DFT results

Calculations on CoSn2 (cobalt distannide) (I4/mcm) (-1.2% uniaxial strain along [100]) with GGA-PBEsol yield an average volume per atom of 17.6 Å³/atom. When unstrained CoSn2 (I4/mcm) is measured, the volume is 18.42 Å³/atom (diffraction).
With LDA, we obtain for W3Te (Pm-3n) an average volume per atom of 16.3 Å³/atom.
With EAM (force field), we obtain for Cu3AgPt (R3m) (on the lattice of NiAgCu3) a lowest zone-center optical phonon frequency (negative if imaginary) of 50.05 cm⁻¹.
With r²SCAN, we obtain for LiLaSTe (P3m1) a formation energy of -1.89 eV atom⁻¹.
With SevenNet-0 (machine-learned potential), we obtain for Sc2CuPdAl2 (C2/m) (remark: without LO-TO splitting) a highest Γ-point phonon frequency of 396 cm⁻¹.
Calculations on GaInSc2N4 (Amm2) (-3.6% uniaxial strain along [100], other dimensions held) with HSE06 yield a calculated band gap Eg of 2.54 eV.
With r²SCAN, we obtain for AlBa2GeP (P21/m) (remark: without LO-TO splitting) a highest Γ-point phonon frequency of 333 cm⁻¹.
Calculations on Bi2TaNbO8 (P2) with AM05 yield an orientationally averaged electronic relative permittivity εr,∞ of 6.639 and a n_avg (long-wavelength limit, mean over directions) of 2.577.
Calculations on Heusler SnCo2Sc (at 15 GPa) with HISS (remark: doubtful; without LO-TO splitting) yield a highest Γ-point phonon frequency of 311 cm⁻¹.
Calculations on LiTaIrAl (F-43m) (+1.5% biaxial strain in the (001) plane) with r2SCAN+D3(BJ) yield a total (electronic + ionic) dielectric constant of 31.3.
Calculations on CaSr2O3 (P-3m1) with GGA-PBEsol yield an effective mass of electrons of 0.51 m_0.
With RPA@r2SCAN, we obtain for L12 PbPt3 a formation energy of -0.18 eV atom⁻¹.